chalcostibite CuSbS2 (Pnma), (100) surface, 12.0 Å film
functional: DFT-PBE
theoretical energy gap: 0.27 eV
experiment: CuSbS2 (Pnma): optical gap 1.4 eV (taken as an indirect edge, at an unstated temperature, by diffuse reflectance, on a powder)

monoclinic NbMoSe₄ (Cm), ultrathin sheet, 1 layer
functional: DFT (LDA)
theoretical energy gap: 0.00 eV

Hf3TiO8 (I-42m)
functional: DFT-PBE
theoretical energy gap: 3.46 eV

rhombohedral MgTiNi₂Bi₂ (R3m), (11-20) surface, 6.4 Å film
functional: DFT-PBEsol
theoretical energy gap: 0.00 eV

orthorhombic gallium niobate (Cmmm), (010) surface, 6.7 Å film
functional: HSE06@PBE
theoretical energy gap: 4.84 eV

beta-AlGaO3 (C2/m)
functional: AM05
theoretical energy gap: 3.14 eV
experiment: AlGaO3 (alloy, R-3c): band gap 6.45 eV (film, XPS energy-loss onset)

monoclinic Si₂GeO₆ (C2)
functional: DFT-PBE
theoretical energy gap: 4.56 eV

Zr2CN (R-3m), (11-20) surface, 9.8 Å film
functional: DFT (LDA)
theoretical energy gap: 0.00 eV

trigonal Ti₂S₂Se (P-3m1), ultrathin sheet, 1 layer
functional: DFT (LDA)
theoretical energy gap: 0.00 eV

monoclinic ordered WS₁.₅Se₀.₅ (Pm), ultrathin sheet, 2 layers
functional: rev-vdW-DF2
theoretical energy gap: 1.39 eV

zinc-blende TiC (F-43m), (110) surface, 11.7 Å film
functional: DFT-HSE06
theoretical energy gap: 0.81 eV

α-cristobalite SiO2 (P43212), (001) surface, 8.8 Å film
functional: HSE06@PBE
theoretical energy gap: 5.59 eV
experiment: bulk SiO2 (quartz, P3121): band gap 9.0 eV (approximate)

ZnSnBi2 (R3m), (11-20) surface, 4.7 Å film
functional: DFT-PBE
theoretical energy gap: 0.36 eV

tetragonal CrZrN₂ (P4/mmm)
functional: DFT-PBE
theoretical energy gap: 0.00 eV

nickel monosilicide, film, in (001) orientation,, about 14 Å thick, with Pd for the outermost Ni
functional: DFT-PBEsol
theoretical energy gap: 0.00 eV

monoclinic yttrium(III) chloride (C2/m)
functional: HSE06@PBE
theoretical energy gap: 6.05 eV

tetragonal LAO (I4/mcm), (100) surface, 10.8 Å film
functional: HSE06@PBE
theoretical energy gap: 5.48 eV
experiment: bulk LaAlO3 (perovskite): band gap 5.6 eV (d-state bandgap)

tetragonal ZrLiSiAs (P4/nmm), (100) surface, 7.3 Å film
functional: DFT-r2SCAN
theoretical energy gap: 0.00 eV

1T-titanium diselenide (P-3m1), ultrathin sheet, 1 layer
functional: rSCAN
theoretical energy gap: 0.00 eV
experiment: TiSe2 (normal phase, 2 trilayers, P-3m1): band gap 0.05 eV (few layers, film, 2 layers, 300 K, ARPES lineshape fitting)

orthorhombic FeNiB₂ (Pmn2₁), (010) surface, 20.8 Å film
functional: DFT-PBEsol
remark: doubtful
theoretical energy gap: 0.00 eV

monoclinic ordered Sn₀.₅Ge₀.₅Te (Cm), (010) surface, 6.4 Å film
functional: DFT-HSE06
theoretical energy gap: 0.59 eV

monoclinic MgZn₂O₃ (Cm)
functional: HSE06@PBE
theoretical energy gap: 3.35 eV
experiment: MgZn2O3 (alloy, P63mc): band gap 3.99 eV (film, optical transmission)

CdI2-type hafnium diselenide, ultrathin sheet, 5 layers
functional: PBE0@PBE
theoretical energy gap: 1.77 eV
experiment: bulk HfSe2 (CdI2 type, P-3m1): band gap 1.13 eV (indirect, optical absorption)

SiSn (F-43m)
functional: HSE06@PBE
theoretical energy gap: 1.01 eV

monoclinic sodium aurate (C2/m), (100) surface, 6.0 Å film
functional: PBE0@PBE
theoretical energy gap: 3.61 eV

Bi2Sb2S3Se3 (Cm)
functional: GLLB-SC
theoretical energy gap: 0.82 eV

3C-silicon carbide (F-43m), (110) surface, 18.6 Å film, hydrogen-capped
functional: DFT-HSE06
theoretical energy gap: 2.52 eV
experiment: bulk SiC (3C, F-43m): band gap 2.36 eV (approximate)

rhombohedral SrCu₄As₂ (R-3m)
functional: DFT-r2SCAN
theoretical energy gap: 0.00 eV

trigonal CdHgZnSe₃ (P3m1)
functional: DFT-r2SCAN
theoretical energy gap: 0.45 eV

Sc3InN4 (P4/mmm), (110) surface, 6.8 Å film
functional: HSE06+D3(BJ)-ATM
theoretical energy gap: 2.00 eV

tetragonal ordered PbHf₀.₅Ti₀.₅O₃ (I4/m)
functional: HSEsol
theoretical energy gap: 3.27 eV

monoclinic ordered Ge₀.₅Si₀.₅O₂ (P2₁)
functional: r2SCAN+D3(BJ)
theoretical energy gap: 4.88 eV